Calculated properties

crystal, space group, method, result, experimental value
CaCo2PtO6, Cmcm, "r2SCAN, of the electrons alone, at long wavelengths", real part of the refractive index 2.348; optical birefringence 0.778, -
orthorhombic CaAgSb, Pnma, "r2SCAN, of the electrons alone, at long wavelengths", real part of the refractive index 3.720; optical birefringence 0.195, -
CuScTe2, P3m1, "r2SCAN, of the electrons alone, at long wavelengths", real part of the refractive index 3.682; optical birefringence 0.112, -
cubic K2NaBF6, Fm-3m, "HSE06, of the electrons alone, at long wavelengths", real part of the refractive index 1.417; optical birefringence 0.000, -
monoclinic Li2HfSe3, C2/m, "r2SCAN, of the electrons alone", real part of the refractive index 2.662; optical birefringence 0.331, -
hexagonal LaB3N4, P-62c, "r2SCAN, of the electrons alone, at long wavelengths", real part of the refractive index 2.360; optical birefringence 0.002, -
monoclinic SrBrO2(ClO2), Cm, "r2SCAN, of the electrons alone, at long wavelengths", real part of the refractive index 1.828; optical birefringence 0.440, -
tetragonal barium squarate, I4_1/a, "r2SCAN, of the electrons alone, at long wavelengths", real part of the refractive index 1.788; optical birefringence 0.364, -
rhombohedral K3TbF6, R3, "r2SCAN, of the electrons alone, at long wavelengths", real part of the refractive index 1.384; optical birefringence 0.007, -
gamma-sodium molybdate, -, "r2SCAN, of the electrons alone, at long wavelengths", real part of the refractive index 1.627; optical birefringence 0.061, "Na2MoO4 (Fd-3m): refractive index = 1.714 (powder, at 589 nm, grain immersion)"
triclinic Hg2WTe2O8, P-1, "HSE06, of the electrons alone, at long wavelengths", real part of the refractive index 1.884; optical birefringence 0.372, -
α-lithium aluminum oxide, R-3m, "r2SCAN, of the electrons alone, at long wavelengths", real part of the refractive index 1.706; optical birefringence 0.049, "LiAlO2 (phase not stated): refractive index = 1.6223 (at 589 nm, middle principal value)"
calcite LuBO3, R-3c, "r2SCAN, of the electrons alone, at long wavelengths", real part of the refractive index 1.806; optical birefringence 0.080, -
TiO2, P21/c, "r2SCAN, of the electrons alone, at long wavelengths", real part of the refractive index 2.606; optical birefringence 0.162, "TiO2 (phase not stated): refractive index = 2.7 (at 632 nm, 298 K); TiO2 (rutile, P42/mnm): size of the birefringence = 0.287 (mean value)"
trigonal cesium hexafluoroplatinate(IV), P-3m1, "r2SCAN, of the electrons alone, at long wavelengths", real part of the refractive index 1.567; optical birefringence 0.035, "refractive index = 1.573 (single crystal, middle principal value)"
orthorhombic RuAsP, Pmn2_1, "r2SCAN, of the electrons alone, at long wavelengths", real part of the refractive index 4.330; optical birefringence 0.545, -
pyrochlore Hg2Ta2O7, -, "r2SCAN, of the electrons alone, at long wavelengths", real part of the refractive index 2.487; optical birefringence 0.000, -
paracelsian (barium aluminosilicate), -, "r2SCAN, of the electrons alone, at long wavelengths", real part of the refractive index 1.587; optical birefringence 0.015, "refractive index = 1.5824 (paracelsian, at 589 nm); BaAl2Si2O8 (celsian, C2/c): size of the birefringence = 0.01 (at 589 nm)"
Sr3CdZn5O9, Cc, "r2SCAN, of the electrons alone, at long wavelengths", real part of the refractive index 1.974; optical birefringence 0.023, -
monoclinic KCd6(P3O10)(P2O7)2, P2_1/m, "r2SCAN, of the electrons alone, at long wavelengths", real part of the refractive index 1.701; optical birefringence 0.026, -
orthorhombic Li4TaAs3, Ibca, "r2SCAN, of the electrons alone, at long wavelengths", real part of the refractive index 2.841; optical birefringence 0.089, -
cubic double perovskite Ba2LuBiO6, -, "r2SCAN, of the electrons alone, at long wavelengths", real part of the refractive index 2.140; optical birefringence 0.000, -
hexagonal Sr7H12Br2, P-6, "r2SCAN, of the electrons alone, at long wavelengths", real part of the refractive index 1.941; optical birefringence 0.020, -
orthorhombic magnesium azide, Pnnm, "r2SCAN, of the electrons alone, at long wavelengths", real part of the refractive index 1.618; optical birefringence 0.372, -
orthorhombic MgS3, Fdd2, "r2SCAN, of the electrons alone, at long wavelengths", real part of the refractive index 2.442; optical birefringence 0.571, -
monoclinic barium disulfide, C2/c, "r2SCAN, of the electrons alone, at long wavelengths", real part of the refractive index 2.147; optical birefringence 0.333, -
monoclinic Sr2PbMoO6, C2/m, "r2SCAN, of the electrons alone, at long wavelengths", real part of the refractive index 2.500; optical birefringence 0.049, -
rhombohedral LaMoN3, R3c, "r2SCAN, of the electrons alone, at long wavelengths", real part of the refractive index 3.440; optical birefringence 0.600, -
monoclinic RbOH·H2O, Cm, "r2SCAN, of the electrons alone, at long wavelengths", real part of the refractive index 1.518; optical birefringence 0.069, -
monoclinic TbSiBO5, P2_1/c, "r2SCAN, of the electrons alone, at long wavelengths", real part of the refractive index 1.781; optical birefringence 0.008, -
orthorhombic LiCuS, Cmcm, "r2SCAN, of the electrons alone", real part of the refractive index 2.677, -
orthorhombic KTaB2O6, Pmc2_1, "PBEsol, of the electrons alone, at long wavelengths", real part of the refractive index 1.825; optical birefringence 0.077, -